Simulation summary

MgZn3O4 (Amm2)
functional: PBEsol
hole mass (harmonic mean over directions): 0.609 m_e

WC-type NbN (P-6m2)
functional: r2SCAN
volume: 11.1 Å³ per atom
expt.: volume 10.44 Å³/atom (diffraction)

InGaAl2Sb4 (P-4m2)
functional: LDA
volume: 29.5 Å³ per atom

Hf2Ta3C5 (R-3m), -1% (0001) biaxial strain
functional: PBEsol
volume: 11.2 Å³ per atom